Calculated properties

At the PET-OMAD-S+D3(BJ) (machine-learned potential) level, trigonal Cd2ZnCl6 in P-3m1, no. 164 shows a V/N of 22 A^3/atom.
According to SevenNet-l3i5 (machine-learned potential), an atomically thin sheet of HfSnS2Se2 (biaxial in-plane strain ε = +0.8%) has an energy difference ΔE with respect to the unstrained lattice of 1.106 meV atom⁻¹ and a mean in-plane 2D stress (positive = tensile) of 0.531 N/m.
At the PET-MAD-S 1.6 (machine-learned potential) level, Ge3C in P-3m1 shows an elastic modulus C44 of 44.48 GPa.
According to r²SCAN+rVV10, GeFe2O4 in Fd-3m (spins alternating (001) planes) (remark: doubtful: it includes the strain energy of another functional's geometry) has an energy difference E − E(FM start) of 54.35 meV per Fe atom.
At the PBE+D3(BJ) level, cubic Be4TeO7 in F-43m, no. 216 shows a V/N of 9 A^3/atom. Experimentally, it has a volume of 9.06 Å³/atom (diffraction).
According to GGA-PBE, rutile germanium dioxide has a mass density of 5.942 g/cc, a ⟨dNN⟩ of 1.900 Å, a cell length a of 4.487 Å, a lattice parameter c of 2.905 Å and a ⟨d⟩ from the Ge site to its 6 NNs of 1.916 Å. When GeO2 (P42/mnm) is measured, the density is 6.2777 g/cm³ (rutile, 298 K, X-ray density) and a = 4.396, c = 2.863 Å (tetragonal).
At the r²SCAN+rVV10 level, monoclinic ordered PbSiSe1.5Te1.5 in Cm, no. 8 shows a D(E) averaged from about 0.2 eV below to about 0.2 eV above EF of 0.251 states/eV per atom.
According to GGA-PBEsol, trigonal ordered Ga0.5Al0.5P in P3m1, no. 156 (constrained to the GaAlAs2 lattice) has a modulus of rigidity (Hill average) of 44.07 GPa, a VRH Young's modulus of 101.9 GPa, an elastic modulus C11 of 113.1 GPa, an elastic modulus C12 of 22.29 GPa and an elastic modulus C13 of 11.65 GPa.
According to SevenNet-l3i5 (machine-learned potential), an atomically thin sheet of Bi2SeTe2 has a mean 2D Young's modulus of 37.15 N/m.
According to GGA-PBE, hexagonal ZrNbC2 in P-6m2, no. 187 has a D(E) averaged from about 0.2 eV below to about 0.2 eV above EF of 0.704 states/eV per atom and an average electron speed at the Fermi level of 2.941 10⁵ m/s.
At the PET-OMat-S (machine-learned potential) level, trigonal Al6N5P in P3m1, no. 156 shows a V/N of 12 A^3/atom.
At the GGA-PBEsol level, orthorhombic GaAl2Sb3 in Imm2, no. 44 (ε = +2.25% along [010], all other strain components zero) (remark: doubtful) shows a ⟨ε∞⟩ of 14.63 and a long-wavelength refractive index n∞ averaged over polarisation directions of 3.825.